First-principles data

MoTeO6 [Pmn21, orthorhombic], -1.5% equibiaxial strain in (010) / rev-vdW-DF2 / lattice parameter a: 3.723 Å / length of lattice vector c: 3.751 Å / calculated density: 5.512 g/cm3 / average nearest-neighbor distance: 1.839 Å / minimum first-shell coordination distance d_min of O: 1.683 Å / longest O bond length in the first coordination shell: 1.986 Å
GeSi3C3Sn [P3m1] / rev-vdW-DF2 / volume per atom: 14.2 A^3/atom
CsGeCl3 [R3m, rhombohedral] / WC / theoretical Eg: 1.23 eV
FeVO3 [R3c], -3% biaxial strain in the (0001) plane / DFT-r2SCAN / mean density of states in a window of roughly ±0.2 eV centred on EF: 0.807 states/eV per atom / spin polarisation in the vicinity of the Fermi level: 24.45 % / maximum local spin moment: 3.832 μB / average in-plane stress (tensile positive): -11.17 GPa
Sc2Ni2In [P4/mbm, tetragonal] / DFT-PBE / volume per atom: 17.3 A^3/atom
ZrW2TiSi4 [Pm] / MACE-MPA-0 (machine-learned potential) (remark: doubtful: it relaxed to a cell whose proportions differ from the given one's by over 8%) / formation energy per atom: -0.39 eV per atom
RuCoPt2Si8 [P4mm, tetragonal] / PW91 (remark: doubtful: it includes the strain energy of another functional's geometry) / formation energy per atom: -0.34 eV per atom
TaSbBr, ultrathin sheet, with the lattice vectors of TaAsBr / rVV10 / mean density of states in a window of roughly ±0.2 eV centred on EF: 1.265 states/eV per atom
corundum-type In2O3, -3% strain applied along the [0001] axis / DFT-PBEsol / volume per atom: 12.5 A^3/atom [experiment: unstrained In2O3 (R-3c): volume = 12.61 Å³/atom (diffraction)]
zinc-blende GaN, under 8 GPa pressure / SevenNet-0 (machine-learned potential) / volume per atom: 11.3 A^3/atom [experiment: GaN (P63mc) at ambient pressure: volume = 11.52 Å³/atom (diffraction)]
MgCd2ZnO4 [P3m1, trigonal] / SevenNet-0 (machine-learned potential) / volume per atom: 14.6 A^3/atom
Au2AgSb [P-6m2] / PET-OMat-S (machine-learned potential) / volume per atom: 22.3 A^3/atom
Nb4C3 [R-3m, rhombohedral], -1.5% strain applied along the [11-20] axis / MACE-MPA-0 (machine-learned potential) (remark: doubtful: the cells may differ in a second way, such as a distortion that only some of them made, so their differences needn't come from the stated change) / volume per atom: 12.5 A^3/atom
fluorite-type CoSi2 [Fm-3m, cubic], under 5 GPa pressure / DFT-r2SCAN / frequency of the lowest Γ-point optical mode (negative values denote imaginary frequencies): 356.4 1/cm
CoRu3Si8 [R-3m, rhombohedral] / DFT-PBE / formation energy per atom: -0.32 eV per atom
Ge2Ga2Te5 [P-3m1, trigonal], +1.2% equibiaxial strain in (0001) / r²SCAN+rVV10 / theoretical Eg: 0.00 eV
HfWTi2Si4 [Pm, monoclinic], +3% equibiaxial strain in (001) / DFT (LDA) / mean density of states in a window of roughly ±0.2 eV centred on EF: 0.644 states/eV per atom
TiO2 [P3121], +1% biaxial strain in the (0001) plane / DFT-PBEsol / volume per atom: 19.8 A^3/atom [experiment: unstrained TiO2 (P42/mnm): volume = 10.38 Å³/atom (diffraction)]
CrMnP2 [P-3m1] / DFT-PBE / calculated density: 5.608 g/cm3 / average nearest-neighbor distance: 2.321 Å / lattice parameter a: 3.154 Å / length of lattice vector c: 5.803 Å / average nearest-neighbor distance at the 6-coordinate P site: 2.329 Å
LiBiO3 [R-3c, rhombohedral] / PBE0@PBE / theoretical minimum direct energy gap: 2.186 eV [experiment: LiBiO3 (Pccn): optical gap = 1.8 eV (diffuse reflectance)]
NaSnN [P63mc] / DFT-PBEsol / formation energy per atom: -0.18 eV per atom
hexagonal-diamond Ge [P63/mmc], +2.4% uniaxial strain along [11-20], other dimensions held / DFT-HSE06 (remark: doubtful: the step to a band edge, which was taken from another method's bands, may not hold here) / theoretical Eg: 0.00 eV
Ba3LuV2O9 [P63/mmc] / PBE+U / maximum local spin moment: 0.480 μB
InGaS2 [P-6m2, hexagonal] / PBE+D3(BJ) / hole eff. mass (directional harmonic avg.): 0.350 m₀ / GH: 18.50 GPa / aggregate Young's modulus Y (VRH): 46.68 GPa / elastic stiffness coefficient c11: 89.14 GPa / elastic stiffness coefficient c12: 27.27 GPa
Al4SbPAs2 [Pm, monoclinic], -1% equibiaxial strain in (001) / DFT-PBEsol / lattice parameter a: 6.969 Å / cell length b: 4.023 Å / length of lattice vector c: 7.076 Å / calculated density: 3.638 g/cm3 / average nearest-neighbor distance: 2.439 Å / minimum first-shell coordination distance d_min of Sb: 2.573 Å
Sn2Si7C [P1, triclinic], -1.2% equibiaxial strain in (001) / DFT-r2SCAN / longest Si bond length in the first coordination shell: 2.573 Å / perpendicular strain ε⊥ along the (001) normal: 0.600 %
AlNb2 [P63/mmc, hexagonal] / PW91 / formation energy per atom: -0.20 eV per atom
rock-salt VC [Fm-3m], -1.6% biaxial strain in the (001) plane / DFT-PBEsol / mean density of states in a window of roughly ±0.2 eV centred on EF: 0.531 states/eV per atom / average band velocity magnitude at EF: 4.874 10⁵ m/s / strain energy: 12.46 meV/atom / average in-plane stress (tensile positive): -13.62 GPa
NbIrGe [Pnma, orthorhombic], +1.5% (001) biaxial strain, out-of-plane dimension fixed / DFT-PBE / average nearest-neighbor distance: 2.570 Å / minimum first-shell coordination distance d_min of Ge: 2.488 Å / longest Ge bond length in the first coordination shell: 2.862 Å
In3Al3N5P [P3m1, trigonal], with the lattice vectors of Ga3Al3N5P / DFT-PBEsol / mean density of states in a window of roughly ±0.4 eV centred on EF: 0.033 states/eV per atom
EuZnW2O8 [P2/c] / PBE+U / maximum local spin moment: 6.710 μB
Mn2SSe [P21/m, monoclinic] / DFT-PBE / maximum local spin moment: 4.146 μB